Calculated properties

Formula  Symmetry  Case  Functional  Remark  Result  lab value
Y3Sc2InN6  -  (010) film, about 7 Å thick ({110} on the underlying tetragonal axes), with Al for the outermost Y  PBE  -  mean nearest-neighbor separation 2.184 Å; thickness t measured between outermost atomic centres 4.556 Å; distance from a substituent to the closest unsubstituted atom of the slab 2.014 Å  -
LiMg2Pt  Fm-3m  (110) slab, thickness t = 9.0 Å  PBE  -  DOS near E_F (about ±0.2 eV) 0.433 states/eV per atom  -
Sc3AlN4  P4/mmm  neutral O interstitial defect, relative to the pure elements, supercell of 32 atoms  PBEsol  -  E_form -0.98 eV  -
ZnSiO3  R32  -  rigid-ion Morse (force field)  -  VRH shear modulus G 73.54 GPa; polycrystalline Young's modulus (Hill) 198.5 GPa; C11 344.5 GPa; C12 187.6 GPa; C13 110.3 GPa; C33 473.0 GPa  -
HfSSe  P3m1  sheet, 2 layers  LDA  doubtful  IP 5.92 eV  -
MnSO4  Cmcm  -  HSE06  -  largest atomic spin magnetic moment 4.627 Bohr magnetons  ordered moment = 4.8 μB (for Mn, 4.2 K, neutron powder diffraction)
WReSe4  P-1  sheet, 2 layers  PBE+D3(BJ)  doubtful: the cells may differ in a second way, such as a distortion that only some of them made, so their differences needn't come from the stated change  WF 4.73 eV  -
orthorhombic LaLuO3  -  -  PBE+D3(BJ)  -  calculated bandgap energy 4.65 eV  optical gap = 5.6 eV (at an unstated temperature, on a single crystal)
InGaAlAs3  Imm2  (010) slab, thickness t = 4.2 Å  PBE0@PBE  -  electron affinity 3.26 eV  -
TiSnSi2O8  Pm  -  PBEsol  -  effective mass of electrons 0.94 m_0  -
Cr2Se3  R-3  neutral O interstitial defect, 30-atom host supercell, Se-rich regime  LDA  doubtful: it includes the strain energy of another functional's geometry  E_form -0.89 eV  -
HfTiNbN3  I4mm  -  PBEsol  -  mean atomic volume 10.5 Å³/atom  -
ScAgP2S6  P-31c  2D slab, 1L  r²SCAN  -  calculated smallest direct gap 2.267 eV  -
InSb2S4Cl  C2/m  sheet, 1 layer  r2SCAN+D3(BJ)  -  IP 6.21 eV  -
InGaZnO4  R3m  -  MACE-MPA-0 (machine-learned potential)  -  E_form -1.80 eV atom⁻¹  -
WMoO6  Pc  Nb substituting for W, 1 in 4  PBEsol  doubtful: the cells may differ in a second way, such as a distortion that only some of them made, so their differences needn't come from the stated change  unit-cell parameter a 5.453 Å; unit cell dimension b 5.472 Å; unit cell dimension c 7.541 Å; avg. dopant–NN distance (6 neighbors) 1.988 Å; relative variation of the volume per atom 4.423 %  -